Calculated properties

MACE-MPA-0+D3(BJ) (machine-learned potential) gives Cs2Pt3S2Se2 (Fmm2) a heat of formation of -0.72 eV per atom. BLYP+D3(BJ) gives a (100)-oriented surface of ordered ZnSe0.8Te0.2 (I-4m2) (4.1 Å thick layer) a CBM depth below vacuum of 2.87 eV. DFT-PBE gives a (010)-oriented surface of ordered Ge0.5Si0.5O2 (P21/c) (4.4 Å thick layer) an IP of 8.64 eV. PET-OMat-S (machine-learned potential) gives the Ag_Co defect in fluorite-type CoSi2 (on 1 of 8 sublattice sites) an energy of substitution of 2.72 eV. DFT-r2SCAN gives a (100)-oriented surface of AlMgB4 (Immm) (7.6 Å thick layer) (remark: doubtful) an E_vac − E_F of 4.73 eV. HSEsol gives an atomically thin sheet of SnHfSe4 (remark: doubtful: it includes the strain energy of another functional's geometry) an alloy formation energy referenced to the corresponding SnSe2 and HfSe2 sheets of 52.34 meV per atom. DFT-PBE gives W2Nb (I4/mmm) (biaxially strained by -1.6% in the (001) plane) an electronic DOS in a window of about ±0.4 eV centered on the Fermi energy of 0.438 states/eV per atom. BLYP gives a (11-20)-oriented surface of WZrN2 (P-6m2) (5.5 Å thick layer) (remark: doubtful: it includes the strain energy of another functional's geometry) a specific surface energy of 0.33 J m⁻². DFT-PBEsol predicts that the (100) surface of rutile VO2 (P42/mnm) (11.3 Å film) (remark: doubtful: differences from other cells or methods may come from unequal k-meshes, smearings or other settings) has a maximum local spin moment of 0.975 Bohr magnetons. DFT (LDA) predicts that CuNaSe (P4/nmm) has a calculated highest occupied to lowest unoccupied eigenvalue gap of 0.185 eV. DFT-PBE predicts that the (111) surface of Co (Fm-3m) (14.2 Å film) has a magnetic moment per atom of 1.65 μB/atom. TPSS predicts that Ge substituting for Al in MnAl12 (Im-3) (1 in 24) has an electronic DOS in a window of about ±0.4 eV centered on the Fermi energy of 0.303 states/eV per atom. PW91 gives a (100)-oriented surface of Zn6SeTe5 (C2) (12.7 Å thick layer) an IP of 5.22 eV. DFT-PBEsol predicts that a (10-10)-oriented film of Hf (thickness ~11 Å, Ti replacing the outermost Hf atoms) has an E_vac − E_F of 4.19 eV. HSEsol predicts that VTi2WO8 (Cmm2) has a maximum local spin moment of 1.500 Bohr magnetons. DFT-PBE gives the neutral S_i defect in B1 PbS (periodic cell with 32 atoms) a calculated widest DOS gap near the Fermi level E_F of 0.503 eV and a calculated highest occupied to lowest unoccupied eigenvalue gap of 0.503 eV. As measured, undoped PbS (galena, Fm-3m) has a band gap of 0.4 eV. DFT-r2SCAN predicts that Ge3Si12P (P1) (close dopant pair) has a unit-cell parameter a of 7.764 Å, a lattice parameter b of 7.734 Å, a lattice parameter c of 12.71 Å and a shortest P–P distance of 2.278 Å. PET-OMAD-S (machine-learned potential) predicts that LuScSbBi (R3m) (remark: without LO-TO splitting) has a top zone-centre optical mode of 216 1/cm. DFT-PBE gives In substituting for Sn (next to 1 Ge and 3 Si) in Sn2Ge5Si (P3m1) (25% In) a calculated highest occupied to lowest unoccupied eigenvalue gap of 0.000 eV. DFT-PBE predicts that ScS (R-3m) (biaxially strained by +3% in the (111) plane) has a unit-cell parameter a of 3.803 Å and a lattice parameter c of 8.771 Å. DFT-PBE gives monoclinic AlGaO3 a calculated lowest direct band-gap energy E_dir of 3.260 eV. Experimentally, AlGaO3 (alloy, R-3c) has a band gap of 6.45 eV (film, XPS energy-loss onset). DFT-PBE gives the Fe_Zn defect (site 1 of 5) in Zn5CdO6 (P3m1) (on 1 of 15 sublattice sites) (remark: doubtful: the moment doesn't fit the electron count, so bands are partly filled on this k-mesh) a total spin moment per cell of 4.6 Bohr magnetons and a maximum local spin moment of 3.402 Bohr magnetons. DFT-PBE gives 15R-SiC (R3m) a unit-cell parameter a of 3.095 Å and a lattice parameter c of 37.97 Å. In the lab, SiC (R3m) shows a = 3.073, c = 37.7 Å (15R, hexagonal axes). HSE06@PBE gives an atomically thin sheet of BiSbTe2Se (remark: doubtful) a CBM depth below vacuum of 4.16 eV. PET-OMat-S (machine-learned potential) predicts that Pt3Ni5GeSi7 (Pm) has a heat of formation of -0.51 eV per atom. HSE03 predicts that a (0001)-oriented surface of Na3As-type Na3P (8.8 Å thick layer) has an IP of 2.91 eV. DFT (LDA) gives a (11-20)-oriented surface of GaBNSb (R3m) (5.2 Å thick layer) a calculated band gap E_g of 0.00 eV. RPBE gives SnSiS2Se2 (C2) (remark: doubtful: it includes the strain energy of another functional's geometry) a heat of formation of -0.37 eV per atom. PBE+D3(BJ) predicts that an atomically thin sheet of Sn3TaSe8 (P2/m) (layer count 1) has a calculated band gap E_g of 0.00 eV. DFT-PBEsol predicts that a (010)-oriented surface of Ta2O5 (Cmmm) (19.7 Å thick layer) has a CBM depth below vacuum of 4.78 eV. Experiment gives Ta2O5 (phase not stated) an electron affinity of 3.3 eV. PBE0@PBE gives a (010)-oriented surface of monoclinic KO3Cl (5.6 Å thick layer) a calculated band gap E_g of 7.67 eV. Experiment gives bulk KO3Cl (P21/m) a band gap of 8.0 eV (reflection and photoemission yield spectra). DFT-PBEsol predicts that a (001)-oriented surface of ordered Sn0.5Ge0.5O2 (P21/c) (5.1 Å thick layer) has a nearest-neighbor distance averaged over all atoms of 1.864 Å, a geometric slab thickness excluding atomic radii of 4.213 Å and a shortest interatomic distance of 1.781 Å.